Simulation summary

## Tl2ClI (space group Amm2)
rVV10 results
computed energy gap: 1.44 eV

## RuNb (space group P4/mmm), under +2.4% shear between [110] and [001]
PBEsol results
computed energy gap: 0.00 eV

## Sn2CuAg2Ni3 (space group Pm)
PBEsol results
computed energy gap: 0.00 eV

## Nb2CSb MAX phase (space group P63/mmc)
PBEsol results
computed energy gap: 0.00 eV

## WNbTaC3 (space group Imm2)
LDA results
computed energy gap: 0.00 eV

## Sc2CdO4 (space group I-4), under 4 GPa
PBEsol results
computed energy gap: 2.95 eV

## Pb2SSe (space group R-3m)
GW (G0W0 from PBE) results
computed energy gap: 0.82 eV
experiment: PbS0.5Se0.5 (alloy, Fm-3m): band gap = 0.33 eV (300 K)

## Ti2PbCaO6 (space group P4mm), under 10 GPa
HSE06 results
computed energy gap: 3.29 eV

## cubic SrSnO3 (space group Pm-3m), at 3 GPa
HSE06 results
computed energy gap: 2.49 eV
experiment: SrSnO3 (perovskite, Pnma) at ambient pressure: optical gap = 4.06 eV

## Ga2SeS (space group P63mc)
GW (G0W0 from PBEsol) results
computed energy gap: 2.05 eV

## kyanite (Al2SiO5) (space group P-1), -1.5% uniaxial strain parallel to [001]
PBEsol results
computed energy gap: 5.62 eV
experiment: unstrained Al2SiO5 (kyanite, P-1): band gap = 9.4 eV (300 K, normal-incidence specular reflectance)

## AlInP2 (space group R3m), (0001) biaxial strain, ε = +1%
vdW-DF-cx results
computed energy gap: 1.23 eV
experiment: Al0.5In0.5P (alloy, F-43m): smallest direct gap = 2.69 eV (film, 5 K)